Hg2SSe (R-3m) by GGA-PBE -> lowest zone-centre optic mode frequency (negative when imaginary) -108.3 cm^-1
HfZrSnO₆ (P3m1, trigonal), under 5 GPa by HSE06@PBE -> theoretical energy band gap 4.1 eV
Pd2Se3S (Pc), at 1 GPa by rev-vdW-DF2 -> atomic volume 20 Å3/atom
In₂GaN₃ (Cm, monoclinic) by GGA-PBE (remark: doubtful: so small a gap may close between the k-points) -> theoretical energy band gap 0.0 eV
CoAg (P6̄m2, hexagonal), uniaxial strain ε = -1% along [112̄0] by GGA-PBE -> cell length a 2.712 angstrom, unit-cell edge length c 4.606 angstrom, theoretical density 9.510 g/cm³, avg. NN distance r_NN 2.682 angstrom, shortest Co–neighbor distance in the first coordination shell 2.682 angstrom, longest center-to-vertex distance in the Co coordination polyhedron 2.784 angstrom
Sb₄Se₃Te₃ (Pm, monoclinic) by MACE-MPA-0+D3(BJ) (machine-learned potential) (remark: without LO-TO splitting) -> highest optical phonon frequency at Γ 195 cm^-1
Zr₅C₂N₃ (R3̄m, rhombohedral) by LAK -> atomic volume 13 Å3/atom
SrFe2Nb2O9 (Aea2) by PBE+U -> net magnetization 0.0 Bohr magnetons per atom
HfV₂Si₃C₆ (P31m, trigonal) by MACE-MPA-0 (machine-learned potential) -> elastic modulus C44 75.01 GPa, Poisson's ratio (Voigt–Reuss–Hill average) 0.315, polycrystalline longitudinal elastic wave velocity v_l 7.537 km/s, S-wave velocity of the polycrystalline material 3.915 km/s, θ_D from elastic constants 576.4 K
TiO2(B) (C2/m), -2% uniaxial strain along [010] by GGA-PBE (remark: doubtful) -> directional harmonic mean hole mass ⟨1/m_h*⟩⁻¹ 3.663 m_0; vs measured: unstrained TiO2 (anatase, I41/amd): hole mass = 0.8 m_e (298 K)
W₂MoSi₆ (C222, orthorhombic), (001) in-plane biaxial strain of -2% by PET-OMat-S (machine-learned potential) -> atomic volume 13 Å3/atom
L12 MnZn₃ (Pm3̄m, cubic), (001)-layered antiferromagnetic order by GGA-PBE -> net magnetization 0.0 Bohr magnetons per atom
LiCoF₄ (P2₁/c, monoclinic) by r²SCAN (remark: not the ground state) -> theoretical energy band gap 1.1 eV
fluorite-type CrO₂ by PW91 (remark: doubtful: it includes the strain energy of another functional's geometry) -> formation energy from the elements -1.7 eV per atom; vs measured: CrO2 (P42/mnm): formation enthalpy = -2.07 eV/atom (298 K)
FeNiB8 (C2/m) by revPBE -> net magnetization 0.1 Bohr magnetons per atom
InCu₃O₂ (R3̄m, rhombohedral), (0001) in-plane biaxial strain of -0.8% by GGA-PBEsol -> atomic volume 15 Å3/atom
MnP-type NiSi (Pnma, orthorhombic), (001) in-plane biaxial strain of +2% by GGA-PBEsol -> N(E) within ~0.2 eV of E_F 0.263 states/eV per atom
Al₂GaNSb₂ (P3m1, trigonal) by PBE+D3(BJ) (remark: doubtful: it includes the strain energy of another functional's geometry) -> formation energy from the elements 0.1 eV per atom
NaAlO2 (Fd-3m) by r²SCAN -> atomic volume 16 Å3/atom
VW₃ (Cmmm, orthorhombic), (001) biaxial strain, ε_∥ = +1%, ε_⊥ = 0 by GGA-PBE -> N(E) within ~0.2 eV of E_F 0.500 states/eV per atom, ΔE vs. the undeformed cell 6.252 meV atom⁻¹, half-trace of the in-plane stress tensor (compression negative) 6.184 GPa
L10 FePd by GGA-PBEsol (remark: doubtful: it includes the strain energy of another functional's geometry) -> E − E(CuPt-type) -75.75 meV atom⁻¹
monoclinic BaBiO₃ (C2/m, monoclinic), shear strain of +2.25% between the [100] and [010] directions by r²SCAN -> avg. NN distance r_NN 2.262 angstrom, shortest Ba–neighbor distance in the first coordination shell 2.700 angstrom, longest center-to-vertex distance in the Ba coordination polyhedron 2.924 angstrom
TaTiC2 (P-6m2), at 3 GPa by GGA-PBE -> total DOS at the Fermi energy 0.450 states/eV per atom, average Fermi velocity 5.168 10⁵ m/s
Mo₂SSe₃, sheet, +2% in-plane uniaxial strain perpendicular to the shortest lattice vector, other dimensions fixed by PBE+rVV10L (remark: doubtful) -> CBM depth below vacuum 3.9 eV
Ga₂AlN₃ (Cm, monoclinic), (001) in-plane biaxial strain of +0.75% by MACE-MPA-0 (machine-learned potential) -> ΔE vs. the undeformed cell 1.256 meV atom⁻¹, half-trace of the in-plane stress tensor (compression negative) 2.344 GPa
CuAu-ordered Ga2PAs (P-4m2), +1% biaxial strain in the (001) plane, other dimensions held by PET-OMAD-S (machine-learned potential) -> ΔE vs. the undeformed cell 2.131 meV atom⁻¹, half-trace of the in-plane stress tensor (compression negative) 1.562 GPa
Ti2Ni2Cu2Al9 (P3m1) by EAM (force field) (remark: without LO-TO splitting) -> highest optical phonon frequency at Γ 306 cm^-1
Re₂RuPtSi₂ (Pmn2₁, orthorhombic), (010) in-plane biaxial strain of -0.8% by GGA-PBEsol -> longest center-to-vertex distance in the Re coordination polyhedron 2.594 angstrom
HfMo₂CN₂ (P3m1, trigonal) by GGA-PBE -> N(E) within ~0.2 eV of E_F 0.514 states/eV per atom
ScSbSeTe2 (Imm2) by PET-MAD-S 1.6 (machine-learned potential) -> atomic volume 29 Å3/atom
Fe₃In₂ (R3̄m, rhombohedral), (0001) in-plane biaxial strain of +1% by GGA-PBE -> net magnetization 1.2 Bohr magnetons per atom
GaAlO₃ (Cm, monoclinic), (001) in-plane biaxial strain of +1.5% by GGA-PBEsol -> theoretical lowest direct bandgap 3.028 eV; vs measured: GaAlO3 (alloy, R-3c): band gap = 6.45 eV (film, XPS energy-loss onset)